According to PBE, ZrMnAu (space group C2/m, No. 12) (-3% biaxial strain in the (010) plane) has a magnetic moment of 0.99 μB/atom.
At the r²SCAN level, HgNi2As2O8 (space group Fddd) shows a magnetic moment of 0.00 μB/atom.
At the LDA+U level, FeSiO3 (space group C2/c, No. 15) (spins ferromagnetic) shows a magnetic moment of 0.80 μB/atom.
According to PBEsol, HfMoS4 (space group P-4m2) (remark: doubtful) has a magnetic moment of 0.30 μB/atom.
At the r²SCAN level, cubic spinel CdCr2O4 (spins ferromagnetic) shows a magnetic moment of 0.86 μB/atom.
According to PBE+D3(BJ), MoReTe4 (space group P-6m2, No. 187) has a magnetic moment of 0.09 μB/atom.
According to PBEsol, LiSrTiH6 (space group F-43m, No. 216) (-2% uniaxial strain along [111]) has a magnetic moment of 0.11 μB/atom.
At the r²SCAN level, VNbAs2Cl2 (space group P2/m, No. 10) (+3% biaxial strain in the (010) plane, other dimensions held) shows a magnetic moment of 0.00 μB/atom.
According to LDA, CoPdNi2 (space group I4/mmm) has a magnetic moment of 0.85 μB/atom.
According to r²SCAN, NiZn2MoO6 (space group R3, No. 146) has a magnetic moment of 0.00 μB/atom.
Measurements on MnAlGe (P4/nmm) find a net moment of 0.567 μB/atom (extrapolated to 0 K, by magnetisation measurements, on a single crystal). According to WC, Cu2Sb-type MnAlGe (-3% uniaxial strain along [001]) has a magnetic moment of 0.54 μB/atom.
According to LDA, FeTe (space group Cmme) (+1.2% biaxial strain in the (001) plane) has a magnetic moment of 0.00 μB/atom.
According to PBEsol, Nb2MoVO8 (space group Pm) (+1% uniaxial strain along [100]) has a magnetic moment of 0.14 μB/atom.
In the lab, BiFeO3 (perovskite) shows a saturation moment per atom of 0.01 μB (in a saturating field, 5 K, weak ferromagnetism of canted antiferromagnet, epitaxial film, SQUID magnetometry). According to PW91, BiFeO3 (space group Pm-3m, No. 221) has a magnetic moment of 0.53 μB/atom.
At the WC level, TiVO4 (space group P21/c, No. 14) (-1.5% biaxial strain in the (001) plane) shows a magnetic moment of 0.17 μB/atom.
At the vdW-DF-C09 level, VSn2Se6 (space group P-3m1, No. 164) shows a magnetic moment of 0.13 μB/atom.
At the PBE+D3(BJ) level, VPtS2Se2 (space group P-3m1, No. 164) (+1.6% biaxial strain in the (0001) plane, other dimensions held) shows a magnetic moment of 0.20 μB/atom.
According to LDA, Fe2Co3Ag3 (space group P4mm, No. 99) has a magnetic moment of 1.27 μB/atom.
Experiment gives unstrained Co (fcc, Fm-3m) a saturation moment per atom of 1.7 μB (bulk phase value). At the LDA level, Co (space group Fm-3m, No. 225) (+1.5% uniaxial strain along [111]) shows a magnetic moment of 1.50 μB/atom.
At the PBEsol level, ZrTiCu2 (space group Cm) (-0.5% uniaxial strain along [001]) shows a magnetic moment of 0.05 μB/atom.
According to PBEsol+U, a nanosheet of CuF2 (-1.2% biaxial strain in its plane) has a magnetic moment of 0.33 μB/atom.
At the PBEsol level, RuCo2Cu (space group C2/m, No. 12) (+1.2% uniaxial strain along [010]) (remark: not the ground state) shows a magnetic moment of 0.62 μB/atom.
According to revPBE, CrNbO4 (space group Cmmm) (+2.25% uniaxial strain along [010], other dimensions held) has a magnetic moment of 0.50 μB/atom.
According to PBE, Fe2AsBr (space group P-6m2, No. 187) (at 5 GPa) has a magnetic moment of 0.95 μB/atom.
According to PBE, MgCuZn4O6 (space group P3m1, No. 156) (at 8 GPa) has a magnetic moment of 0.03 μB/atom.
Experimentally, unstrained Ni2MnIn (Fm-3m) has a saturation moment per atom of 1.1 μB. According to PW91, Heusler Ni2MnIn (-0.8% biaxial strain in the (001) plane) has a magnetic moment of 1.08 μB/atom.
According to LDA, Cs2TlFeF6 (space group Fm-3m) (+1.12% shear strain between [110] and [001]) has a magnetic moment of 0.50 μB/atom.
According to PBE, CrSn2 (space group Fddd) (remark: not the ground state) has a magnetic moment of 0.44 μB/atom.
According to r²SCAN, CsCoMnF6 (space group Imma, No. 74) has a magnetic moment of 0.78 μB/atom.
At the r²SCAN level, Cs2RbV2F9 (space group P63/mmc, No. 194) shows a magnetic moment of 0.29 μB/atom.
According to PBE, CoZnTe2 (space group R3m, No. 160) has a magnetic moment of 0.43 μB/atom.
At the PBE level, NbWV2O8 (space group Pmmm, No. 47) shows a magnetic moment of 0.31 μB/atom.